First-principles data

Task: estimate the r2SCAN result for HgS (P63mc) (remark: doubtful).
Answer: shear modulus (Hill average) 13.20 GPa, Young's modulus (Hill average) 36.82 GPa, elastic constant C11 77.45 GPa, elastic constant C12 54.01 GPa, elastic constant C13 43.49 GPa and elastic constant C33 88.16 GPa

Q: What does PET-OMAD-S (machine-learned potential) give for ordered Zr0.25Ti0.75Si (Pmmm)?
A: The shear modulus (Hill average) is 41.14 GPa and the Young's modulus (Hill average) is 111.3 GPa.

Task: estimate the MACE-MPA-0 (machine-learned potential) result for Co6MgSi6 (P6/mmm).
Answer: shear modulus (Hill average) 91.16 GPa, Young's modulus (Hill average) 233.8 GPa, elastic constant C11 287.6 GPa, elastic constant C12 112.5 GPa, elastic constant C13 98.75 GPa and elastic constant C33 435.4 GPa

Q: What does MACE-MPA-0 (machine-learned potential) give for Rb2O6IBr (Cm)?
A: The shear modulus (Hill average) is 9.87 GPa, the Young's modulus (Hill average) is 24.49 GPa, the Poisson's ratio (Hill average) is 0.240, the longitudinal speed of sound in a polycrystal is 2.734 km/s, the transverse speed of sound in a polycrystal is 1.599 km/s and the elastic Debye temperature is 193.3 K.

Q: What does PBEsol give for ordered Ga0.5Al0.5P0.5Sb0.5 (Pmm2)?
A: The shear modulus (Hill average) is 37.09 GPa and the Young's modulus (Hill average) is 93.69 GPa.

Q: What does r2SCAN give for double perovskite Ba2O6SbSc?
A: The shear modulus (Hill average) is 100.6 GPa and the Young's modulus (Hill average) is 247.8 GPa.

Task: estimate the MACE-MPA-0 (machine-learned potential) result for B2 CoFe.
Answer: shear modulus (Hill average) 111.7 GPa, Young's modulus (Hill average) 285.1 GPa, elastic constant C11 311.9 GPa, elastic constant C12 162.4 GPa, elastic constant C44 146.2 GPa and Poisson's ratio (Hill average) 0.276

Task: estimate the PET-OMat-S (machine-learned potential) result for NNb (Fm-3m).
Answer: shear modulus (Hill average) 69.32 GPa, Young's modulus (Hill average) 191.5 GPa, elastic constant C11 546.9 GPa, elastic constant C12 130.0 GPa, elastic constant C44 25.82 GPa and Poisson's ratio (Hill average) 0.381
Measurements on it find a shear modulus of 165 GPa (Voigt average of elastic constants measured by neutron scattering), a Young's modulus of 360 GPa (cubic, 298 K), a C11 of 608 GPa (295 K, neutron scattering), a C12 of 134 GPa (295 K, neutron scattering), a C44 of 117 GPa (295 K, neutron scattering) and a Poisson's ratio of 0.26 (sound velocity).